Measurements on SiO2 (P42/mnm) at ambient pressure find an optical gap of 8.75 eV (single crystal, 290 K, optical absorption threshold). Calculations on stishovite (silicon(IV) oxide) (under 2 GPa pressure) with LDA yield a calculated E_gap of 5.79 eV. Calculations on Ni8CO [P4/mmm, #123] (nonmagnetic calculation) with r2SCAN yield an average volume per atom of 10.2 Å3/atom. Calculations on ZnSn3O4 [P4mm, #99] with r2SCAN (remark: doubtful) yield an electron band mass of 0.52 mₑ. Calculations on InGaAlSb3 [P3m1] (+0.75% uniaxial strain along [1-100]) with PW91 yield an average volume per atom of 32.7 Å3/atom. Calculations on a sheet of C (carbon) (uniaxial strain εyy = +1%, y in-plane and ⊥ shortest lattice vector) with PBE yield a lowest zone-center optical phonon frequency (negative if imaginary) of 874.7 cm-1. In the lab, Ir (Fm-3m) shows a shear modulus of 220 GPa (298 K), a Young's modulus of 517 GPa (polycrystal, annealed), a C11 of 580 GPa (single crystal, 300 K) and a C12 of 242 GPa (single crystal, 300 K). Calculations on Ir (iridium) with PW91 yield a density of states within about 0.2 eV of the Fermi energy of 0.959 states/eV per atom, an average vF of 7.690 10⁵ m/s, a G_VRH of 205.7 GPa, a VRH Young's modulus of 514.0 GPa, an elastic modulus C11 of 546.5 GPa and an elastic modulus C12 of 239.3 GPa. Calculations on TiTaMo4 [P2/m, #10] (biaxial ε∥ = -1.5%, (001) plane) with revPBE yield a density of states within about 0.2 eV of the Fermi energy of 0.811 states/eV per atom. With PBE, we obtain for ZrHfN2 [P4/mmm] a Debye temperature from elastic wave velocities of 556.8 K. Calculations on NbVO5 [Cm, #8] (+4.5% [010]/[100] shear strain) with PBE+U yield an electron band mass of 1.47 mₑ. With PBEsol, we obtain for Li2VGaO4 [P2/m] (on the lattice of Li2VAlO4) a density of states within about 0.2 eV of the Fermi energy of 0.330 states/eV per atom, a spin polarization near the Fermi level of 99.98 % and a largest atomic spin magnetic moment of 1.784 Bohr magnetons. Calculations on SrAl2ZrO6 [I-42m, #121] with PBEsol yield an E_f of -3.09 eV atom⁻¹. Calculations on Cr3Hf2ZrN6 [Amm2, #38] with PBEsol yield a cell length a of 4.366 angstrom, a b-axis lattice constant of 4.368 angstrom, a cell length c of 12.92 angstrom, a crystal density of 9.273 g cm⁻³, a mean distance to the closest neighbouring atom of 2.080 angstrom and a minimum distance from Zr to its nearest neighbors of 2.183 angstrom. Calculations on SiGe7 [P3m1, #156] ([0001] axis strained uniaxially by -3%) with GFN1-xTB (tight binding) yield a lowest zone-center optical phonon frequency (negative if imaginary) of 39.79 cm-1. Calculations on Sc2MnRh5C2 [P4/mbm, #127] with PBE yield an E_f of -0.34 eV atom⁻¹. Experimentally, BN (hexagonal (layered), P63/mmc) has a smallest direct gap of 6.42 eV (film, 300 K, photocurrent excitation spectroscopy). Calculations on h-boron nitride (under 4.5 GPa pressure) with r2SCAN yield a calculated lowest direct bandgap of 3.783 eV. When NaBiS2 (alloy, Fm-3m) is measured, the band gap is 1.4 eV (nanostructure, optical absorption). Calculations on NaBiS2 (sodium bismuth disulfide) [R-3m, #166] (biaxial ε∥ = -0.5%, (0001) plane) with HSE06@PBE yield a calculated lowest direct bandgap of 2.264 eV. In experiments on In2O3 (Ia-3), the band gap is 2.6 eV (298 K, indirect). Calculations on Rh2O3(II)-type indium sesquioxide with r2SCAN yield a calculated E_gap of 1.55 eV. Experimentally, Si0.75Ge0.25 (diamond-type random alloy, Fd-3m) has a highest zone-centre phonon of 502 cm⁻¹ (film, 300 K, Raman scattering). With SevenNet-l3i5 (machine-learned potential), we obtain for GeSi3 [Pmn2_1, #31] (remark: without LO-TO splitting) a highest phonon wavenumber at q = 0 (without LO–TO splitting) of 444 cm-1. Calculations on a sheet of NiBr2 (nickel dibromide) (uniaxial strain εyy = +2%, y in-plane and ⊥ shortest lattice vector) with PET-OMat-S (machine-learned potential) yield a strain-induced change in total energy of 2.150 meV/atom and a uniaxial stress (tension positive) of 0.861 N/m. With r2SCAN, we obtain for In5P3As2 [Cm, #8] an electron band mass of 0.05 mₑ. Calculations on Co5Pt2Cu [P3m1, #156] with PBEsol yield a density of states within about 0.2 eV of the Fermi energy of 0.873 states/eV per atom, a spin polarization near the Fermi level of -60.07 % and a largest atomic spin magnetic moment of 1.880 Bohr magnetons. With WC, we obtain for tetragonal tungsten silicide [I4/mmm, #139] a density of states within about 0.2 eV of the Fermi energy of 0.090 states/eV per atom. With PBE, we obtain for TiSiC2 [P3m1, #156] a calculated lowest direct bandgap of 0.983 eV. With PBEsol, we obtain for In4GaP3Sb2 [R3m, #160] (biaxial ε∥ = -1.5%, (11-20) plane) a strain component in the direction normal to (11-20) of 1.284 %. Calculations on NaMnVF6 [P4_2nm, #102] with PBEsol yield an E_f of -2.65 eV atom⁻¹. Calculations on CdSnO2 [P4/nmm, #129] with PBE+D3(BJ) yield an E_f of -1.04 eV atom⁻¹. With r2SCAN+rVV10, we obtain for Y3Sc2Ga3N8 [Cm, #8] an average volume per atom of 12.7 Å3/atom. With PBE+D3(BJ), we obtain for NaCl-type cadmium(II) selenide (relaxed from the rocksalt structure) (remark: doubtful) a density of states within about 0.4 eV of the Fermi energy of 0.167 states/eV per atom. Calculations on Ti3VO8 [Cm] (+2% biaxial strain in the (001) plane, other dimensions held) with PBEsol yield a largest atomic spin magnetic moment of 0.661 Bohr magnetons and an avg. in-plane stress (+ = tension) of 8.070 GPa. Calculations on Mo3Ru3P2 [Pm] with LDA yield a density of states within about 0.2 eV of the Fermi energy of 0.763 states/eV per atom. With PBEsol, we obtain for Mg3Zn5O8 [P3m1] (+2% biaxial strain in the (11-20) plane, other dimensions held) a calculated lowest direct bandgap of 0.999 eV. With PBE, we obtain for InGaO3 [Cm, #8] (+1.6% uniaxial deformation along [001], cell otherwise fixed) (remark: doubtful) a mh* (harmonic average over directions) of 2.250 mₑ.